We ran PBEsol+D3 on rhombohedral InAuAg2 [R3m] (in the Ag2ZnIn lattice) and found that its theoretical band gap is 0.0 eV.
We ran PBEsol on orthorhombic BiLi2Cs [Pmmn] and found that its m_e* is 0.13 m0.
We ran r2SCAN on orthorhombic B2NP [Pmn2_1] (-2.25% strain applied along the [010] axis) and found that its lowest optical phonon frequency at Γ (imaginary shown as negative) is 238.8 cm⁻¹, its mean phonon thermal conductivity κ_ph at a temperature of 300 K is 53.73 W/m·K and its isotropic average of the lattice thermal conductivity tensor at 300 K in the absence of isotopic disorder is 56.34 W/m·K.
We ran PBEsol on monoclinic Ga2InNAs2 [Cm] (remark: without LO-TO splitting) and found that its highest Γ-point phonon frequency is 550 cm⁻¹.
We ran r2SCAN on half-Heusler PdScSb [F-43m] and found that its lowest optical phonon frequency at Γ (imaginary shown as negative) is 167.7 cm⁻¹.
When tetragonal Cd2SiO4 [I-42d] is calculated with rMS-RPBEl (remark: doubtful: it includes the strain energy of another functional's geometry), the formation energy from the elements is -1.7 eV atom⁻¹.
When tetragonal SnAg2MgSe4 [P-42m] (-3% strain applied along the [001] axis) is calculated with HSE06, the cell volume per atom is 27 Å³ per atom.
When tetragonal InAl3Mn4 [I4/mmm] is calculated with PBEsol, the formation energy from the elements is -0.1 eV atom⁻¹.
When orthorhombic Pb3Ge5 [Pmm2] is calculated with r2SCAN, the cell volume per atom is 29 Å³ per atom.
We ran HSE06 on orthorhombic GaCuV2 [Pmmm] (remark: without LO-TO splitting) and found that its highest Γ-point phonon frequency is 298 cm⁻¹.
When InGaB2N4 [I-42m] (+0.8% uniaxial strain along [001]) is calculated with PBEsol, the elastic strain energy is 0.576 meV atom⁻¹ and the uniaxial stress (tension positive) is 2.770 GPa.
When orthorhombic Ca2P [Pnnm] is calculated with HSE06, the theoretical band gap is 0.0 eV.
We ran PBEsol on tetragonal ZrMgSb [P4/nmm] and found that its formation energy from the elements is -0.6 eV atom⁻¹.
We ran PET-OMat-S (machine-learned potential) on tetragonal Al2Ga2SrBa [P4mm] and found that its cell volume per atom is 27 Å³ per atom.
When triclinic In4S2Te3Se [P1] (ε_biax = +1% in the (010) plane) is calculated with r2SCAN, the elastic strain energy is 0.698 meV atom⁻¹ and the average of the two in-plane principal stresses (tension taken as positive) is 0.334 GPa.
When rhombohedral InS [R3m] (ε_biax = -2.4% in the (0001) plane) is calculated with BEEF-vdW, the cell volume per atom is 28 Å³ per atom. Experimentally, unstrained InS (Pnnm) has a volume of 23.29 Å³/atom (diffraction).